Experimentally, bulk Sb2 Te3 (R-3m) has a band gap of 0.3 eV (300 K). HSE06 predicts that an ultrathin sheet of Sb2 Te3 (R-3m) (N = 3 layers) has a computed band gap Eg of 0.4 eV.
Stillinger-Weber (force field) gives Zn5CdS6 (P31m) a ΔE_mix vs. P63mc CdS and P63mc ZnS of 7.179 meV/atom.
Experiment gives NbSe2 (P63/mmc) a work function of 5.9 eV. PBE+D3(BJ) gives an ultrathin sheet of 4Ha-NbSe₂ (N = 3 layers) a work function φ of 5.6 eV.
PBEsol predicts that the (100) surface of TaNb3S8 (Cmmm) (4.2 Å film) (remark: doubtful) has an electronic density of states near the Fermi level (within about 0.2 eV) of 0.836 states/eV per atom.
PBEsol predicts that ordered Sn₀.₅Ge₀.₅O₂(100) surface (I-4m2) (film thickness 5.8 Å) has a CBM depth below vacuum of 5.2 eV.
PET-MAD-S 1.6 (machine-learned potential) predicts that NbMo2ReS8 (Pmm2) (remark: doubtful: it includes the strain energy of another functional's geometry) has a formation energy of -0.9 eV per atom.
PBEsol predicts that Ge1 Hf1 N8 Si4 (Pm) has an average volume per atom of 12 Å³/atom.
Experimentally, WSi2 (I4/mmm) has a work function of 4.62 eV. LDA predicts that C40 WSi₂(11-20) surface (film thickness 9.9 Å) has a work function φ of 4.8 eV.